Calculated properties

At the TASK level, hexagonal manganese (space group P6_3/mmc) (P = 5 GPa) shows a density of electronic states g(E) within roughly 0.2 eV on either side of the Fermi level of 1.185 states/eV per atom. At the HSE06 level, rhombohedral ordered Mg0.375Hg0.625S (space group R3m) (P = 2 GPa) shows a calculated E_gap of 1.35 eV. At the optB88-vdW level, Fe6In2SnSb (space group P-6m2) (spins ferromagnetic) shows a magnetic moment of 1.36 μB per atom. According to r2SCAN, orthorhombic distrontium silicide has a mean atomic volume of 33.4 Å³ per atom. In the lab, Sr2Si (Pnma) shows a volume of 33.35 Å³/atom (diffraction). According to PBEsol, scheelite-type lead tungstate (space group I4_1/a) has a shear modulus (VRH average) of 25.27 GPa, a Hill-averaged Young's modulus of 68.12 GPa, an elastic stiffness constant C11 of 115.1 GPa, an elastic stiffness constant C12 of 72.07 GPa and an elastic stiffness constant C13 of 52.72 GPa. At the PBEsol level, tetragonal Ta4RhFe3 (space group P4/mmm) (applied [100]–[001] shear of +1.5%) shows a calculated E_gap of 0.00 eV. At the rev-vdW-DF2 level, rhombohedral Ag2TeBr6 (space group R-3) shows an elastic stiffness constant C33 of 21.70 GPa, an elastic stiffness constant C44 of 6.87 GPa and a Poisson's ratio νH in the Hill approximation of 0.315. According to BLYP, rhombohedral LaNiO3 (space group R-3c) (-1.5% (0001) biaxial strain) has a density of electronic states g(E) within roughly 0.2 eV on either side of the Fermi level of 0.331 states/eV per atom. At the PBEsol level, Ga2B2NAs3 (space group Amm2) shows a mean atomic volume of 15.2 Å³ per atom. According to MACE-MPA-0 (machine-learned potential), orthorhombic Cs2MgSi (space group Cmcm) has a formation energy per atom of 0.09 eV per atom. According to PBEsol, monoclinic MgMn2Hg2Te5 (space group Cm) (alternating spin-up and spin-down (010) planes) has a largest on-site spin moment of 4.104 μ_B and a total energy relative to the ferromagnetically initialized calculation of -70.76 meV per Mn atom. At the HSE06 level, orthorhombic ordered Rb0.25K0.75I (space group Cmmm) shows a mean atomic volume of 47.2 Å³ per atom.